PBE predicts that hcp Cd in P63/mmc (+0.75% uniaxial strain along [11-20]) has a volume of 21.9 Å³ per atom. Experiment gives unstrained Cd (P63/mmc) a volume of 21.59 Å³/atom (diffraction). LDA predicts that Fe2Co2Ni in R3m has a density of states within about 0.2 eV of the Fermi level of 1.291 states/eV per atom, a spin polarisation near the Fermi level of -22.40 % and a largest spin moment on one atom of 2.267 μB.